- Co4Ni3 (space group P63/m), neutral Ni-on-Co antisite (next to 7 Co and 5 Ni), 28-atom cell, Ni-rich: MACE-MPA-0 (machine-learned potential) formation enthalpy 0.0 eV
- AgPtMo₆ (space group Pm3̄): DFT (r2SCAN) N(E) within ~0.4 eV of EF 0.892 states/eV per atom
- Mo₆NbTi (space group P4/mmm): DFT (PBEsol) N(E) within ~0.4 eV of EF 0.638 states/eV per atom
- Au₄Ca₃Ge₂ (space group C2/m): DFT (r2SCAN) calculated band-gap energy 0.0 eV
- MnMg₂I₆ (space group P3̄1m), two-dimensional crystal, number of layers: 1: hybrid DFT (HSE06) largest atomic spin magnetic moment 4.541 Bohr magnetons
- CuAg (space group R3̄m): DFT (PBEsol) N(E) within ~0.2 eV of EF 0.284 states/eV per atom, mean Fermi velocity ⟨vF⟩ 12.21 10⁵ m/s
- Sr₃BaO₄ (space group Pm3̄m), As dopant on an O site (next to 6 Sr), substituted fraction x = 1/16: hybrid DFT (HSE06) calculated widest gap in the density of states around EF 2.899 eV, calculated energy gap between occupied and unoccupied states 0.000 eV, net magnetic moment of the simulation cell (spin only) 1 Bohr magnetons
- ZnTe (space group F-43m), (110) surface, 8.6 Å film: DFT (LDA) EA 3.3 eV [observed: ZnTe (F-43m): electron affinity = 3.53 eV]
- SnRuLa₃(010) (space group P2₁/m), film thickness 3.6 Å: vdW-DF-C09 work function 1.5 eV
- ZnAuPdSc(110) (space group F4̄3m), film thickness 6.8 Å: PET-OMAD-S (machine-learned potential) surface energy per unit area 1.2 J m-2
- ZrYN₂ (space group P4/mmm): DFT (PBEsol) E_form -1.9 eV/atom
- Sn2Se3 (space group R-3m), sheet, 2 layers: DFT (LDA) work function 5.3 eV